Calculations on C10H12O8 (space group P-1) (external pressure of 3 GPa) with HSE06+D3(BJ) yield an average volume per atom of 8.3 Å³/atom. Measurements on C10H12O8 (P-1) at ambient pressure find a volume of 9.75 Å³/atom (110 K, diffraction).
With r2SCAN+rVV10, we obtain for C2H2Cl4 (space group P21/c) (external pressure of 0.5 GPa) an average volume per atom of 16.7 Å³/atom.
With DFT-PBEsol, we obtain for InCd2Ag3Ba3Ge6 (space group F222) an average volume per atom of 23.3 Å³/atom.
With PET-OMat-S (machine-learned potential), we obtain for InHgPTe (space group R3m) an average volume per atom of 31.2 Å³/atom.